Simulation summary

crystal & symmetry & case & method & remark & top zone-centre optical mode [1/cm] & experiment \\
\hline
Mg₂ScPb & P4/mmm & - & r2SCAN meta-GGA & without LO-TO splitting & 259 & - \\
Au₃VTe₄ & P-43m & at the lattice parameters of Ag₃VTe₄ & DFT-LDA & without LO-TO splitting & 244 & - \\
LaSrMgIn & F-43m & - & DFT (PBEsol) & without LO-TO splitting & 176 & - \\
FrRbAg2Te2 & P-3m1 & at 1.5 GPa & AM05 & without LO-TO splitting & 147 & - \\
CdZnS2 & R3m & - & Stillinger-Weber (force field) & without LO-TO splitting & 450 & - \\
ZrTiTa₄Mo₆ & C2/m & at 2.5 GPa & DFT (PBEsol) & without LO-TO splitting & 261 & - \\
Cu₂CdSiSTe₂Se & Cm & shear strain of +2.4% between the [100] and [010] directions & HSE06 hybrid DFT & without LO-TO splitting & 455 & - \\
Ni2In3 & P-3m1 & - & DFT (PBEsol) & without LO-TO splitting & 214 & - \\
Hf₂ZrIn & P4/mmm & - & HSE06 hybrid DFT & without LO-TO splitting & 173 & - \\
ZnHg₃Se₄ & Amm2 & - & BEEF-vdW & without LO-TO splitting & 173 & - \\
AgHg2AlTe4 & I-42m & - & PET-OMat-S+D3(BJ) (machine-learned potential) & without LO-TO splitting & 303 & - \\
MgPb₃SnTe₅ & R3m & - & PET-OMAD-S (machine-learned potential) & without LO-TO splitting & 202 & - \\
YHfInGa & F-43m & - & MACE-MPA-0 (machine-learned potential) & without LO-TO splitting & 133 & - \\
SiS₂ (silicon disulfide) & P3₂21 & at 4.5 GPa & r2SCAN meta-GGA & without LO-TO splitting & 568 & SiS2 (bulk chain structure of edge-sharing tetrahedra, Ibam) at ambient pressure: highest zone-centre phonon 630 cm⁻¹ (Raman) \\
MgSe & R3m & - & r2SCAN meta-GGA & without LO-TO splitting & 317 & - \\
YScGe₂O₇ & C2 & (001)-plane biaxial strain: -0.8% & MACE-MPA-0 (machine-learned potential) & without LO-TO splitting & 837 & - \\